Simulation summary

At the SevenNet-l3i5 (machine-learned potential) level, La2ScTe (space group R-3m, No. 166) shows a volume per atom of 35.1 Å3/atom.
At the optB86b-vdW level, Pd3Se2 (space group R32, No. 155) shows a volume per atom of 18.9 Å3/atom.
According to HSE06, NbIr2Al5 (space group I4/mmm, No. 139) (cell parameters taken from NbNi2Al5) has a density of states within about 0.2 eV of the Fermi energy of 0.048 states/eV per atom, a G_VRH of 139.6 GPa, a polycrystalline Young's modulus (Hill) of 348.1 GPa, a C11 of 414.1 GPa, a C12 of 149.4 GPa and a C13 of 150.3 GPa.
According to LDA, PbTe3 (space group P4/nmm) has a density of states within about 0.2 eV of the Fermi energy of 0.512 states/eV per atom.
According to r²SCAN, V5IrSi2 (space group P-4m2, No. 115) has a volume per atom of 12.8 Å3/atom.
At the MACE-MPA-0 (machine-learned potential) level, cubic PbVO3 (space group Pm-3m, No. 221) shows a volume per atom of 12.4 Å3/atom. In experiments on PbVO3 (P4mm), the volume is 13.49 Å³/atom (293 K, diffraction).
At the LDA level, ordered Mg0.5Zn0.5O (space group Pna2_1, No. 33) shows an energy relative to the Pm ordering of -0.735 meV per atom.
At the PBEsol level, Pd2AuSn (space group P4/mmm, No. 123) shows a density of states within about 0.2 eV of the Fermi energy of 0.630 states/eV per atom, a mean Fermi velocity ⟨vF⟩ of 4.430 10⁵ m/s, a G_VRH of 37.02 GPa, a polycrystalline Young's modulus (Hill) of 103.4 GPa, a C11 of 207.4 GPa and a C12 of 133.7 GPa.
According to SG4, YIrInGa4 (space group P4/mmm, No. 123) has a computed band gap Eg of 0.00 eV.
According to rVV10, SbS (space group F-43m, No. 216) has a volume per atom of 33.0 Å3/atom.
At the PBEsol level, Hf3PbO (space group Cmcm, No. 63) shows a volume per atom of 17.8 Å3/atom.
According to optB88-vdW, GeClF3 (space group Cmc21) (at 3 GPa) has a volume per atom of 15.8 Å3/atom.
According to HSE06, Ag2SnS2Te (space group Cmc2_1, No. 36) (+1.5% uniaxial strain parallel to [100]) has a d_max from S to its first coordination shell of 2.588 Å and a mean lateral strain ε_lat of -0.483 %.
At the r2SCAN+D3(BJ) level, C10H2CuF12O4 (space group P-1, No. 2) (remark: doubtful: two programs disagree under rVV10) shows a volume per atom of 11.6 Å3/atom. In experiments on it, the volume is 12.02 Å³/atom (100 K, diffraction).
According to MACE-MPA-0 (machine-learned potential), BaFe4O7 (space group P6_3/m, No. 176) (+0.75% uniaxial strain parallel to [1-100]) (remark: not the ground state) has a volume per atom of 14.1 Å3/atom. As measured, unstrained BaFe4O7 (P63/m) has a volume of 13.27 Å³/atom (diffraction).
At the SevenNet-0 (machine-learned potential) level, Pb2Cd3SeTe4 (space group I4mm, No. 107) shows a heat of formation of -0.37 eV per atom.
At the r²SCAN level, La2NSeF (space group C2/m, No. 12) (remark: doubtful) shows a directional harmonic mean hole mass ⟨1/mh*⟩⁻¹ of 1.653 m_0.
At the LDA level, COSe (space group R3m, No. 160) ((10-10) biaxial strain, ε∥ = +4.5%, ε⊥ = 0) shows a strain energy per atom of 6.024 meV per atom and an average in-plane normal stress (+ tensile, − compressive) of 1.034 GPa.
At the LDA (VWN) level, Na2LiFeH6 (space group P-3m1, No. 164) (up-up-down magnetic order) shows a computed band gap Eg of 0.00 eV.
At the PET-OMat-S (machine-learned potential) level, beta-BiNbO4 ((010)-plane biaxial strain: +0.5%) shows a strain energy per atom of 0.304 meV per atom and an average in-plane normal stress (+ tensile, − compressive) of 0.713 GPa.
At the r2SCAN+rVV10 level, FeSn2 (space group I4/mcm) (-0.8% biaxial strain in the (001) plane) shows a magnetic moment per atom of 0.63 μB per atom.
According to LDA, YB6 (space group Pm-3m, No. 221) ((110)-plane biaxial strain: +2%) has a volume per atom of 9.6 Å3/atom.
According to TM, CuAsS (space group Pbcn, No. 60) (remark: doubtful: it includes the strain energy of another functional's geometry) has a heat of formation of -0.11 eV per atom. In experiments on CuAsS (Pnma), the formation enthalpy is -64.11 kJ/mol (298 K, EMF with Cu+ solid electrolyte).
According to LDA, CrSeS (space group P3m1, No. 156) (cell parameters taken from VSeS) has a magnetic moment per atom of 0.50 μB per atom.
According to PBEsol, TiCo7 (space group Fm-3m, No. 225) ((001)-plane biaxial strain: -2.25%) has a magnetic moment per atom of 0.99 μB per atom.
According to r2SCAN+D3(BJ), ordered W0.5Mo0.5S0.5Se1.5 (space group Pm, No. 6) (-0.8% uniaxial strain parallel to [010]) has a computed band gap Eg of 0.99 eV.
According to WC, MgCd3Zn2Te6 (space group P3m1, No. 156) has a directional harmonic mean hole mass ⟨1/mh*⟩⁻¹ of 0.239 m_0.
According to TASK, Ne (space group Im-3m) (remark: doubtful) has a directional harmonic mean hole mass ⟨1/mh*⟩⁻¹ of 7.054 m_0.
According to MACE-MPA-0 (machine-learned potential), NiAlGe (space group F-43m, No. 216) has a G_VRH of 48.10 GPa, a polycrystalline Young's modulus (Hill) of 127.0 GPa, a C11 of 164.3 GPa, a C12 of 94.65 GPa, a C44 of 59.71 GPa and a Poisson's ratio (Voigt–Reuss–Hill average) of 0.320.
According to rev-vdW-DF2, MoMnIrGe (space group F-43m) (remark: doubtful) has a density of states within about 0.2 eV of the Fermi energy of 0.348 states/eV per atom, a mean Fermi velocity ⟨vF⟩ of 3.296 10⁵ m/s, a spin polarization near the Fermi level of 46.64 % and a largest atomic spin magnetic moment of 2.627 Bohr magnetons.
According to PBEsol+DMFT, ordered CdMnS0.5Se1.5 (space group P1, No. 1) (-1.2% uniaxial strain parallel to [001]) has a computed band gap Eg of 1.68 eV.
According to PBEsol, CoNi7B4 (space group Amm2, No. 38) (+1% uniaxial strain parallel to [001]) has a density of states within about 0.4 eV of the Fermi energy of 0.725 states/eV per atom, a spin polarization near the Fermi level of -6.38 %, a largest atomic spin magnetic moment of 0.444 Bohr magnetons, a strain energy per atom of 0.979 meV per atom and an axial stress under uniaxial loading (tensile positive) of 3.599 GPa.